In the lab, CdS (hexagonal, P63mc) shows a band gap of 2.42 eV. Calculations on CdS in P63/mmc with PBEsol+D3 yield a calculated min. direct gap of 0.793 eV.
Calculations on a 2D form of ordered PbSe₀.₅S₀.₅ with HSEsol yield a calculated min. direct gap of 1.814 eV.
With HSE06@PBE, we obtain for SnGeSeTe in Pm (at 0.5 GPa) a calculated min. direct gap of 0.931 eV.
Measurements on In0.5Ga0.5N (alloy, wurtzite, P63mc) find a band gap of 1.75 eV (film, 295 K, optical absorption). Calculations on ordered In₀.₅Ga₀.₅N in P3m1 (-0.5% uniaxial strain along [0001]) with HSE06@PBE yield a calculated min. direct gap of 1.309 eV.
With AM05, we obtain for AlBNP in P-6m2 (-2% biaxial strain in the (0001) plane) (remark: doubtful: the gap is so narrow that the bands may be crossed or inverted) a calculated min. direct gap of 0.396 eV.
With r²SCAN, we obtain for rutile FeF2 in P42/mnm (on the lattice of MnF2) a calculated min. direct gap of 1.102 eV.
Calculations on Ti₃GeO₈ in P3m1 (+2% biaxial strain in the (11-20) plane) with PBE0 yield a calculated min. direct gap of 5.677 eV.
With PW91, we obtain for a 2D form of molybdenum ditelluride a calculated min. direct gap of 1.060 eV.
Calculations on ScAlSi₂O₇ in C2 (+1.5% biaxial strain in the (100) plane, other dimensions held) with PBE yield a calculated min. direct gap of 4.492 eV.
Experimentally, BN (hexagonal layered, P63/mmc) has a smallest direct gap of 6.36 eV (film, 300 K, photocurrent excitation spectroscopy). With PBE0+D4, we obtain for wurtzite boron nitride (+3% uniaxial strain along [0001], other dimensions held) a calculated min. direct gap of 9.918 eV.
With GW (G0W0 from PBE), we obtain for Al4P3As in Amm2 (+2.4% uniaxial strain along [010]) a calculated min. direct gap of 2.014 eV.
Calculations on Hf₂ZrTiO₈ in P4̄m2 with HSE06 yield a calculated min. direct gap of 3.732 eV.
Experiment gives unstrained SiC (3C, F-43m) a smallest direct gap of 5.8 eV (X5v-X1c critical point transition, assigned with band calculation, reflectivity). With PBE+D3, we obtain for 3C-SiC in F-43m (+3% biaxial strain in the (111) plane) a calculated min. direct gap of 4.243 eV.
In the lab, Ga0.6Al0.4As (alloy, F-43m) shows a band gap of 1.92 eV (film, 296 K, band-edge photoluminescence peak energy, composition by AES). With PBEsol, we obtain for ordered Ga₀.₆Al₀.₄As in R3m a calculated min. direct gap of 0.795 eV.
With BLYP, we obtain for YBi₂O₄Cl in P4/mmm (+2.25% biaxial strain in the (110) plane, other dimensions held) a calculated min. direct gap of 1.744 eV.
Measurements on CaTiO3 (orthorhombic perovskite, Pnma) find a smallest direct gap of 3.5 eV (Gamma-Gamma, approximate). With PBEsol, we obtain for calcium titanium oxide in R3m a calculated min. direct gap of 2.946 eV.
With r2SCANh, we obtain for KLaHfTiO6 in Pmm2 a calculated min. direct gap of 3.808 eV.
With PBE0@PBE, we obtain for SnTeO4 in Cmmm a calculated min. direct gap of 3.441 eV.
With r²SCAN, we obtain for GeSnSSe in R3m (-2% biaxial strain in the (0001) plane) (remark: doubtful: the gap is so narrow that the bands may be crossed or inverted) a calculated min. direct gap of 0.457 eV.
With HSE06@PBE, we obtain for ordered ZnS₀.₇₅Se₀.₂₅ in P3m1 a calculated min. direct gap of 2.470 eV.
Calculations on ordered Sn₀.₂₅Ge₀.₇₅Se in Pm (-1.5% biaxial strain in the (001) plane) with rev-vdW-DF2 yield a calculated min. direct gap of 0.600 eV.
Measurements on TeI (α, P-1) find a band gap of 1.3 eV (single crystal, electrical conductivity vs temperature). With LDA, we obtain for tellurium monoiodide in Aea2 a calculated min. direct gap of 1.079 eV.
Calculations on Hf₃SiO₈ in Cmmm with PBE0 yield a calculated min. direct gap of 5.204 eV.
With HSE03, we obtain for HfZrO4 in Pc (at 5 GPa) a calculated min. direct gap of 5.417 eV.